Calculated properties

Task: estimate the DFT-r2SCAN result for KSrB3O6 [C2221].
Answer: volume 15 Å³/atom

Task: estimate the DFT-r2SCAN result for Sn2GeO6 [P42/mnm].
Answer: volume 11 Å³/atom

Q: What does DFT-r2SCAN give for Ti5V4C6 (titanium vanadium carbide) [P21/m]?
A: The volume is 11 Å³/atom.

Task: estimate the r²SCAN+rVV10 result for Pb2Bi25ThAsSe27 [Cm].
Answer: volume 30 Å³/atom

Task: estimate the DFT-r2SCAN result for intermetallic FeCoPt7 [P312].
Answer: volume 15 Å³/atom

Task: estimate the DFT-r2SCAN result for Bi6IrO12 [R-3].
Answer: volume 15 Å³/atom

Q: What does DFT-r2SCAN give for PdAu17In36H (palladium gold indium hydride) [Pmm2] (without spin polarization)?
A: The volume is 23 Å³/atom.

Q: What does DFT-r2SCAN give for NiPdAlGe2 (nickel palladium aluminum germanide) [P3m1]?
A: The volume is 15 Å³/atom.

Experiment gives Pd (Fm-3m) a volume of 14.71 Å³/atom (diffraction).
Q: What does DFT-r2SCAN give for fcc Pd (without spin polarization)?
A: The volume is 15 Å³/atom.

Task: estimate the r²SCAN+rVV10 result for Cs4Pr6OsI13 [C2/m].
Answer: volume 45 Å³/atom

Q: What does r²SCANh give for CuBSeS [Cc]?
A: The volume is 15 Å³/atom.

Q: What does DFT-r2SCAN give for LuScC (lutetium scandium carbide) [R-3m]?
A: The volume is 19 Å³/atom.

Q: What does DFT-r2SCAN give for Bi2(SeO4)3 [R-3]?
A: The volume is 19 Å³/atom.

Task: estimate the DFT-r2SCAN result for SrLa2W2ReN9 [P-1].
Answer: volume 18 Å³/atom

Q: What does r²SCAN+U give for MnTi6SnO16 (manganese titanium tin oxide) [Cmm2]?
A: The volume is 11 Å³/atom.

Q: What does HSE06+D3 give for NaLiIn2Te4 (sodium lithium indium telluride) [I-4]?
A: The volume is 33 Å³/atom.

Task: estimate the r²SCAN+rVV10 result for Hf4WC4N [I4/m].
Answer: volume 12 Å³/atom

Task: estimate the LAK result for SrCa2P2 (strontium calcium phosphide) [P-3m1].
Answer: volume 29 Å³/atom

Task: estimate the DFT-r2SCAN result for Ni3Cu7Ge2 (nickel copper germanide) [P-3m1].
Answer: volume 12 Å³/atom

Q: What does DFT-r2SCAN give for InAlP2 [Pmn21]?
A: The volume is 23 Å³/atom.

Q: What does DFT-r2SCAN give for Sc2AlN3 (scandium aluminum nitride) [C2/m]?
A: The volume is 11 Å³/atom.

Task: estimate the r²SCAN+rVV10 result for Ra5PS3 [P2/m].
Answer: volume 42 Å³/atom

Task: estimate the r²SCAN+rVV10 result for Nb5Pb2Te2 (niobium lead telluride) [Cmmm].
Answer: volume 22 Å³/atom

When SrBr2 (P4/n) is measured, the volume is 32.22 Å³/atom (diffraction).
Q: What does r²SCAN+rVV10 give for SrBr2 (strontium bromide) [Pa-3]?
A: The volume is 35 Å³/atom.

Task: estimate the r²SCAN+rVV10 result for W3SbSe5 [Cm].
Answer: volume 21 Å³/atom

Q: What does DFT-HSE06 give for Ca7Zn16GeSb16 [Cm]?
A: The volume is 26 Å³/atom.

As measured, Tl2O (R-3m) has a volume of 22.51 Å³/atom (diffraction).
Task: estimate the optB86b-vdW result for Tl2O (thallium oxide) [P-3m1].
Answer: volume 23 Å³/atom

Q: What does r²SCANh give for Ti15Sn4WO40 (titanium tin tungsten oxide) [P1]?
A: The volume is 11 Å³/atom.

Task: estimate the r²SCAN+rVV10 result for Ga8Al8GeSi3Sb8Te4 [P222].
Answer: volume 27 Å³/atom

Experimentally, NbIr3 (Pm-3m) has a volume of 14.75 Å³/atom (diffraction).
Q: What does DFT-r2SCAN give for NbIr3 [P63/mmc]?
A: The volume is 15 Å³/atom.

Task: estimate the r²SCAN+D4 result for Hf2Te11 (hafnium telluride) [C2/m].
Answer: volume 35 Å³/atom

Q: What does r²SCANh give for LiNb6O12 (lithium niobium oxide) [P21/c]?
A: The volume is 11 Å³/atom.